Computed values

With r2SCAN+rVV10, we obtain for Tl2Pb6Te7 [Fm-3m] a computed energy band gap of 0.00 eV.
With DFT-HSE06, we obtain for Li5NBr2 [#123] a computed energy band gap of 1.23 eV.
With rev-vdW-DF2, we obtain for YGe2SbSe6 [R3] a computed energy band gap of 1.21 eV.
Calculations on LiLuI2Br2 [#13] with r2SCAN+rVV10 yield a computed energy band gap of 3.41 eV.
With DFT-r2SCAN, we obtain for Mg(BrO3)2 [#147] a computed energy band gap of 4.43 eV.
Calculations on Fe3Co4Ga [#229] with DFT-PBE yield a computed energy band gap of 0.00 eV.
Calculations on ZnAl2S4 [I41/a] with DFT-r2SCAN yield a computed energy band gap of 4.33 eV. In experiments on ZnAl2S4 (spinel, Fd-3m), the band gap is 3.42 eV.
With DFT-r2SCAN, we obtain for Mn7Rh3 [Cmmm] a computed energy band gap of 0.00 eV.
With r2SCAN+rVV10, we obtain for PdAlF5 [#74] (spin-unpolarized) a computed energy band gap of 0.49 eV.
Calculations on TlCu2O2 [#74] with HSE06+D3 yield a computed energy band gap of 1.73 eV.
Calculations on Sb2Se2S [#62] with HSEsol yield a computed energy band gap of 1.55 eV. Experimentally, Sb2Se2S (alloy, Pnma) has a band gap of 1.25 eV (nanostructure, optical absorption).
Calculations on Be2(BO3)F·H2O [#1] with DD-r2SCANH yield a computed energy band gap of 11.03 eV.
Calculations on Y2NBr3 [#12] with DFT-HSE06 yield a computed energy band gap of 2.83 eV.
Calculations on SrAgSF [#129] with r2SCANh yield a computed energy band gap of 2.33 eV.
With DFT-r2SCAN, we obtain for La6Pt3Cd2As7 [#160] a computed energy band gap of 0.00 eV.
Calculations on NiBi2 [#57] with DFT-PBEsol yield a computed energy band gap of 0.00 eV.